Simulation summary

crystal, space group, system, observed, theory, volume [Å³/atom]
NaCl-type cadmium sulphide, -, -, CdS (F-43m): volume 24.81 Å³/atom (diffraction), r²SCAN, 20
rutile stannic oxide, -, -, volume 11.91 Å³/atom (diffraction), PET-OMat-S (machine-learned potential), 13
Sr2Ni2Ru2Si3Ge, C2, +0.75% biaxial strain in the (001) plane, -, HSE12s+SOC, 18
InGa3Al2Sb6, Pmm2, -, -, PET-OMAD-S (machine-learned potential), 30
CdAu2SiS3Te, "Cm, No. 8", -, -, PET-MAD-S 1.6 (machine-learned potential), 24
Ni3Si, Pm-3m, -1% uniaxial strain along [110], -, r²SCAN, 10
Hf3SSe4Te, "P3m1, No. 156", -1% strain applied along the [11-20] axis, -, rVV10, 26
Sn3Si7, I-4m2, -1.5% biaxial strain in the (001) plane, -, HSE12s, 23
Cu2GaBTe3Se, P1, -, -, PET-MAD-S 1.6 (machine-learned potential), 23
Al3BN2P2, P-4m2, -, -, MS2, 13
Sr2Ni2In3Sn3, C2, -, -, GGA-PBEsol, 24
Rb2CsP, "Fm-3m, No. 225", -, -, SG4, 36
RbNa2PS4, "I-42m, No. 121", -, -, r²SCAN+SOC, 26
ScSbS2, C2/c, -, -, r²SCAN, 24
AlAgMo3Nb3, "Pmm2, No. 25", -, -, TM, 16
SnCd5Se5Te, P3m1, -, -, PET-OMat-S (machine-learned potential), 25
ordered SrZn1.5Cd0.5O3, "C2, No. 5", -, -, HSE, 13
aluminum nitride (AlN), "P42/mnm, No. 136", 3 GPa, AlN (P63mc) at ambient pressure: volume 10.43 Å³/atom (diffraction), r²SCAN, 11
Mo3Rh2Co, P-6m2, at 2 GPa, -, r²SCAN, 14
In2Zn3O6, "R3m, No. 160", -1.5% (0001) biaxial strain, -, GGA-PBEsol, 12
PtRh5, "P4/mmm, No. 123", -, -, r²SCAN, 14
Hf2N2S, "P-3m1, No. 164", +1.5% strain applied along the [0001] axis, -, r²SCAN, 14
ordered Mg0.5Zn0.5SiSb2, "I-4, No. 82", -, -, GGA-PBEsol, 28
monoclinic hafnium molybdate, "C2/c, No. 15", -, -, HISS, 13
InGaAl2Sb4, P-4m2, -, -, GGA-PBEsol, 30
TaAgSe3, "Cmcm, No. 63", -, -, HSEsol, 21
Zn2RuLa3, "P4/mmm, No. 123", -, -, HSE, 26
ordered Mg0.5Cd0.25Zn0.25O, "R-3m, No. 166", 10 GPa, -, r²SCAN, 10
Sc4SiSe3, "I4/mmm, No. 139", -, -, HSE, 20
Sn3Te2Se, "R32, No. 155", -, -, PET-OMat-S (machine-learned potential), 31
RhAgNa2Cl6, "R3, No. 146", -, -, GGA-PBEsol, 25
SnGe3C2, P3m1, at 5 GPa, -, HSE, 16